DFT results

Crystal	Symmetry	System	Theory	Remark	Result	measured
HfMnSe₄	C2/m, monoclinic	-	rVV10	-	lowest optical phonon at the zone centre (negative if imaginary) 54.80 cm⁻¹	-
RePtSe2Te2	-	sheet	r²SCAN	-	density of states within about 0.2 eV of the Fermi level 0.449 states/eV per atom	-
RaMgPH	P3m1	-	HSE	-	calculated smallest direct gap 3.045 eV; hole mass (harmonic mean over directions) 0.763 m_e	-
ordered WS₀.₅Se₁.₅	C2/m, monoclinic	-	HSE06+D3(BJ)	-	calculated band gap 1.4 eV	-
CuBi₂PbO₆	R3, rhombohedral	-	MACE-MPA-0 (machine-learned potential)	-	elastic constant C11 131.7 GPa; elastic constant C12 103.6 GPa; elastic constant C13 50.49 GPa; elastic constant C33 91.36 GPa; elastic constant C44 15.92 GPa	-
Sc₂MoO₆	I-42m, tetragonal	-	r²SCAN	-	bulk modulus 158 GPa	-
Mn2GeCl6	C2/m	-	rVV10	doubtful	hole mass (harmonic mean over directions) 2.113 m_e	-
AgZnGaSe₃	Cm, monoclinic	-	MACE-MPA-0 (machine-learned potential)	-	shear modulus (Hill average) 17.98 GPa; Young's modulus (Hill average) 48.12 GPa; Poisson's ratio (Hill average) 0.338; longitudinal speed of sound in a polycrystal 3.732 km/s; transverse speed of sound in a polycrystal 1.845 km/s; elastic Debye temperature 210.5 K	-
MoSe2	P-6m2	at 2 GPa	LDA	-	hole mass (harmonic mean over directions) 0.996 m_e	MoSe2 (phase not stated): hole mass = 0.67 m_e (monolayer, spin-resolved, lighter of two spin-split valence bands)
KNbS₂	P-6m2, hexagonal	-	GGA-PBEsol	-	elastic constant C13 34.26 GPa; elastic constant C33 164.3 GPa; elastic constant C44 43.71 GPa; Poisson's ratio (Hill average) 0.238; longitudinal speed of sound in a polycrystal 5.856 km/s; transverse speed of sound in a polycrystal 3.433 km/s	-
Cu6In2SnSb	Pmm2	-	PET-OMat-S (machine-learned potential)	-	formation energy 0.1 eV per atom	-
Cs₆BiSbSe₆	R3m, rhombohedral	on the lattice of Cs6BiSbTe6	HSE	-	calculated band gap 2.5 eV	-
TiV₂Mn	Fm-3m, cubic	on the lattice of TiV2Mo	GGA-PBEsol	-	net magnetic moment 0.1 μB per atom	-
LuVPO	Pmma, orthorhombic	+1% biaxial strain in the (100) plane	MACE-MPA-0+D3(BJ) (machine-learned potential)	-	volume 17 Å³ per atom	-
C₂H₄N₄	P2₁/c, monoclinic	at 1 GPa	rVV10	doubtful	hole mass (harmonic mean over directions) 6.169 m_e	-
C₄H₆N₂S₃	P2₁/c, monoclinic	-	r2SCAN+D4	-	mean electron effective mass 2.99 electron masses	-
Mn₆NiBi₂	P-62m, hexagonal	-	GGA-PBEsol	not the ground state	lowest optical phonon at the zone centre (negative if imaginary) 63.18 cm⁻¹	-
NbCo₆Al₅	Cmmm, orthorhombic	-	WC	-	density of states within about 0.4 eV of the Fermi level 0.572 states/eV per atom; spin polarisation near the Fermi level 22.78 %; largest spin moment on one atom 0.412 μB	-
Nb₃Au	Pm-3n, cubic	-1.5% biaxial strain in the (111) plane	r²SCAN	-	volume 18 Å³ per atom	unstrained Nb3Au (Pm-3n): volume = 17.66 Å³/atom (diffraction)
Al₄SiC₄	P6₃mc, hexagonal	+1% uniaxial strain along [0001]	r2SCANh	-	calculated band gap 2.0 eV	unstrained Al4SiC4 (hexagonal, P63mc): band gap = 2.4 eV (single crystal, UV-Vis-NIR transmittance)
HfPt2S3Se3	P3m1	-	r2SCAN+D3(BJ)	-	elastic constant C13 19.85 GPa; elastic constant C33 31.61 GPa; elastic constant C44 19.19 GPa; Poisson's ratio (Hill average) 0.213	-
Ir₂AgRu₄	Imm2, orthorhombic	at 4 GPa	LDA	-	density of states within about 0.2 eV of the Fermi level 0.975 states/eV per atom	-
TiMoMn₄	F-43m, cubic	-	vdW-DF-cx	doubtful: the average over energy may be far from the value at the Fermi level itself, and can even change the other way	density of states within about 0.2 eV of the Fermi level 1.625 states/eV per atom	-
Si7C	Pm	+1% biaxial strain in the (100) plane	r²SCAN	-	lattice constant a 6.019 Å; lattice constant b 3.658 Å; lattice constant c 6.396 Å; density 2.460 g/cm³; mean distance to the nearest neighbour 2.146 Å; shortest distance from Si to its first shell of neighbours 1.947 Å	-
C₁₀H₈BCl₂N₂	P-1, triclinic	at 2 GPa	HSE06+D3	-	lattice constant a 6.613 Å; lattice constant b 8.418 Å; lattice constant c 8.978 Å; density 1.730 g/cm³; mean distance to the nearest neighbour 1.216 Å; shortest distance from N to its first shell of neighbours 1.345 Å	C10H8BCl2N2 (P-1): a = 6.899, b = 8.749, c = 9.278 Å (100 K, X-ray diffraction, on the paper's own axes)
CuInHf₂O₆	R3, rhombohedral	-	r²SCAN	-	calculated band gap 1.4 eV	-
CaInVF6	P312	-1% uniaxial strain along [0001]	GGA-PBEsol	-	net magnetic moment 0.2 μB per atom	-
ordered In₀.₂Ga₀.₈P	Cm, monoclinic	-	GGA-PBEsol	-	hole mass (harmonic mean over directions) 0.213 m_e	-
TaNb₂MoC₄	Cm, monoclinic	-	GGA-PBEsol	-	density of states within about 0.2 eV of the Fermi level 0.317 states/eV per atom; shear modulus (Hill average) 212.1 GPa; Young's modulus (Hill average) 523.6 GPa; Poisson's ratio (Hill average) 0.234; longitudinal speed of sound in a polycrystal 7.888 km/s; transverse speed of sound in a polycrystal 4.646 km/s	-
rock-salt InP	Fm-3m	-1.5% biaxial strain in the (001) plane	GFN1-xTB (tight binding)	-	energy relative to the unstrained cell 8.027 meV/atom; mean in-plane stress, positive in tension -4.611 GPa	-
TiCu₂Al	P4/mmm, tetragonal	-	PET-OMat-S (machine-learned potential)	-	formation energy -0.2 eV per atom	-
Sc₄Ni₆SiGe	P-3m1, trigonal	-0.8% uniaxial strain along [11-20]	GGA-PBEsol	-	volume 14 Å³ per atom	-